Compound	Space group	System	expt.	Theory	Remark	V/N [A^3/atom]
N2NbV	Pmm2	(1+1) SL	-	DFT (PBEsol)	-	9.5
Ca2Cd2Te5Zn	R3m	-	-	PET-OMat-S+D3(BJ) (machine-learned potential)	-	36.4
InGa3N4	P-4m2	+2.25% uniaxial strain along [100]	-	GFN1-xTB (tight binding)	-	14.0
Ti2SiC	P4/mmm	-	-	HSE06 hybrid DFT	-	13.1
Au2Si3Sr2Zn3	C2	-	-	HSE06 hybrid DFT	-	20.2
ordered Mg0.5Zn0.5PbBr4	C2/m	uniaxially strained by -4.5% along [010]	-	r2SCAN+D3(BJ)	-	29.8
AgHg2LuS2Se2	Cm	-	-	HSE06 hybrid DFT	-	27.8
F2MgSSr	P4mm	-	-	AM05	-	17.5
B6Sc2Ti	P6/mmm	-	-	r2SCAN+rVV10	-	9.5
2H-cuprous aluminate	P63/mmc	(10-10)-plane biaxial strain: -0.8%	unstrained CuAlO2 (P63/mmc): volume = 9.99 Å³/atom (diffraction)	DFT (PBEsol)	-	9.8
Heusler AlNi2Ta	-	-	-	BLYP	-	13.9
Cu2CdGeSe3S	P1	-	-	PET-OMat-S (machine-learned potential)	-	23.0
Ca2FP	Pmmn	-	-	rVV10	-	21.3
silver(II) sulfate	I-4	-	-	r2SCAN+D4	-	13.1
TaW2	Cmme	-	-	r2SCAN meta-GGA	-	16.5
Ag4Al3	Immm	+2% biaxial strain in the (001) plane	-	DFT (PBEsol)	-	16.5
AuCuZr4	Cmmm	-	-	r2SCAN meta-GGA	-	20.3
CoNiTi	Imma	-	-	r2SCAN meta-GGA	doubtful	12.3
Ca2GePd	Amm2	-	-	r2SCAN meta-GGA	-	25.1
ScSe3Y	P21/m	-	-	r2SCAN50	-	26.7
AgAl4Mg	C2/m	-	-	WC	-	17.2
CaGaOP	P3m1	-	-	r2SCAN meta-GGA	-	17.9
As2Ge2NbTi	P4mm	-	-	DFT (PBEsol)	-	16.4
AsCa3Na3Sb2	P-62m	-	-	PET-OMat-S (machine-learned potential)	-	27.8
AgCdGeNaO4	I-4	-	-	r2SCAN meta-GGA	-	14.6
Ga3PdSr2	P-6m2	-	-	SevenNet-0 (machine-learned potential)	-	25.7
Au3TaTe4	P-43m	-	-	SCAN	-	29.5
Pd7Zn	Fm-3m	-	-	MS2	-	14.4
ordered In0.5Al1.5BP3	P3m1	-	-	N12	-	17.6
Hg6MgSe5Te2	R3m	-	-	r2SCAN meta-GGA	-	30.9
Ag2FePd3	P4/mmm	-	-	DFT (PBEsol)	doubtful: it relaxed to a cell whose proportions differ from the given one's by over 8%	14.8
AgAlCa2S4	I-42m	-	-	r2SCAN meta-GGA	-	26.0